{"formula": "Ni₅Pt₁₀CuZn₃Al", "sg": "Pm", "xc": "r2SCAN meta-GGA", "volume per atom [A^3/atom]": 13.5}
{"formula": "potassium terbium chloride (KTbCl₄)", "sg": "P4/nbm", "case": "(211) surface plane, against: Si", "xc": "band alignment (HSE06, as a correction to r2SCAN+rVV10)", "remark": "about 0.4 eV less on a face of like energy; 4f levels left out", "VBO relative to Si (HSE06, lowest-energy facet, positive for a VBM below that of Si) [eV]": 2.56}
{"formula": "ZnAlON", "sg": "P4₂/m", "xc": "r2SCAN meta-GGA", "K0 [GPa]": 157}
{"formula": "scandium platinum germanide (Sc₁₆Pt₇Ge₈)", "sg": "P1", "xc": "r2SCAN meta-GGA", "largest site-resolved magnetic moment [μ_B]": 0.11, "μ_0M_s [T]": 0.02, "absolute value of the spin polarization at EF [%]": 2}
{"formula": "luzonite-type In₀.₂₅Ga₀.₇₅As", "case": "(331) surface plane", "xc": "r2SCAN+rVV10", "remark": "may be polar", "specific surface energy [J/m²]": 0.95}
{"formula": "Y2CoIn", "sg": "P4/mmm", "xc": "r2SCAN meta-GGA", "ρ [g/cm³]": 6.31, "energy relative to competing phases [meV/atom]": 45, "cohesive energy Ec [eV/atom]": 4.22, "DOS at the Fermi level [per eV per atom]": 0.44}
{"formula": "LiAgAl2S4", "sg": "I-4", "xc": "r2SCAN meta-GGA", "enthalpy of formation [eV/atom]": -1.19}
{"formula": "Lu₃ZnPO₃F₂", "sg": "R3̄m", "xc": "r2SCAN meta-GGA", "ρ [g/cm³]": 8.58, "energy relative to competing phases [meV/atom]": 15, "cohesive energy Ec [eV/atom]": 6.10}
{"formula": "bismuth magnesium oxide (Bi₂Mg₄O₉)", "sg": "P3̄c1", "xc": "r2SCAN meta-GGA", "ρ [g/cm³]": 6.23, "cohesive energy Ec [eV/atom]": 4.46}
{"formula": "monoclinic Y2O3", "sg": "C2/m", "xc": "r2SCAN+rVV10", "G [GPa]": 71, "Young's modulus E [GPa]": 185, "experiment": "Y2O3 (Ia-3): shear modulus = 65 GPa, Young's modulus = 181.1 GPa (polycrystal, 293 K)"}
{"formula": "SrSi(BO₃)₂", "sg": "Ibam", "xc": "HSE06 hybrid DFT", "calculated energy band gap [eV]": 6.52}
{"formula": "LiMg2V4B10F2", "sg": "R-3m", "case": "no spin", "xc": "r2SCAN meta-GGA", "calculated energy band gap [eV]": 0.00}
{"formula": "NaCoGa₆ intermetallic", "sg": "P4/mmm", "case": "(210) surface plane, treated as non-magnetic", "xc": "r2SCAN meta-GGA", "work function Φ [eV]": 3.91}
{"formula": "MgAl₂O₄ (magnesium aluminate)", "sg": "Pmma", "xc": "r2SCAN meta-GGA", "G [GPa]": 120, "Young's modulus E [GPa]": 298, "experiment": "MgAl2O4 (Fd-3m): shear modulus = 107.8 GPa (293 K, resonant sphere technique), Young's modulus = 250 GPa (ceramic)"}
{"formula": "ordered CdSe₀.₈S₀.₂", "sg": "P3m1", "xc": "HSE06+D3", "calculated energy band gap [eV]": 1.63}
{"formula": "strontium praseodymium scandium oxide (SrPr₂Sc₂O₇)", "sg": "P2₁", "xc": "r2SCAN+rVV10", "volume per atom [A^3/atom]": 14.0}
{"formula": "lutetium gallium oxide (LuGaO₃)", "sg": "P6₃cm", "xc": "r2SCAN meta-GGA", "volume per atom [A^3/atom]": 11.8}
{"formula": "Ga₂SnGeTe₂", "sg": "R3m", "xc": "r2SCAN+rVV10", "G [GPa]": 20, "Young's modulus E [GPa]": 49}
{"formula": "Pt2Se3", "sg": "R-3m", "xc": "r2SCAN+rVV10", "volume per atom [A^3/atom]": 20.2}
{"formula": "ZnSb₂O₄ (zinc antimonite)", "sg": "Pbcm", "xc": "r2SCAN+rVV10, with faces that a learned potential relaxed and DFT didn't", "energy of formation of a 5 nm nanocrystal based on surface slabs optimised with an ML potential instead of DFT [eV/atom]": -1.410}
{"formula": "delafossite silver aluminate", "sg": "R3̄m", "xc": "HSE06 hybrid DFT", "calculated energy band gap [eV]": 2.84, "experiment": "band gap = 3.2 eV (3-layer polytype, powder, diffuse reflectance)"}
{"formula": "Mn₂₃B₂C₄", "sg": "Imm2", "case": "(110) surface plane", "xc": "r2SCAN meta-GGA", "specific surface energy [J/m²]": 1.72}
{"formula": "CuCd26Se26I", "sg": "F-43m", "xc": "HSEsol", "enthalpy of formation [eV/atom]": -0.70}
{"formula": "titanium vanadium iridium oxide (Ti₃VIr₂O)", "sg": "Fd3̄m", "case": "(331) surface plane", "xc": "DFT (PBEsol)", "specific surface energy [J/m²]": 2.61}
{"formula": "titanium platinum silicide (TiPt₅Si)", "sg": "P4/mmm", "xc": "r2SCAN meta-GGA", "magnetic moment per atom [Bohr magnetons per atom]": 0.00}
{"formula": "tin iridium chloride (SnIrCl₅)", "sg": "P2₁", "case": "(101̄) surface plane", "xc": "r2SCAN meta-GGA", "specific surface energy [J/m²]": 0.02}
{"formula": "thorium beryllium gallium silicide (Th₃Be₂GaSi₄)", "sg": "P3̄m1", "xc": "r2SCAN meta-GGA", "enthalpy of formation [eV/atom]": -0.55}
{"formula": "sodium calcium osmium oxide (Na₄CaOs₃O₁₂)", "sg": "P3", "xc": "r2SCAN meta-GGA", "volume per atom [A^3/atom]": 12.3}
{"formula": "Ba2MnPt2", "sg": "P-3m1", "xc": "r2SCAN+rVV10", "exfoliation energy per unit area [meV/Å^2]": 34.9, "exfoliation energy excluding the vdW contribution [meV/Å^2]": 26.5}
{"formula": "scandium titanium nitride (ScTi₂N₂)", "sg": "Immm", "case": "(105) surface plane", "xc": "r2SCAN meta-GGA", "specific surface energy [J/m²]": 1.85}
{"formula": "potassium sodium bismuth telluride (KNaBi₂Te₄)", "sg": "R3̄m", "case": "(011̄5) surface plane", "xc": "r2SCAN+rVV10", "specific surface energy [J/m²]": 0.38}
{"formula": "CsMgCl₃ (cesium magnesium chloride)", "sg": "P6₃/mmc", "xc": "r2SCAN meta-GGA", "r2SCAN electronic dielectric constant": 2.69}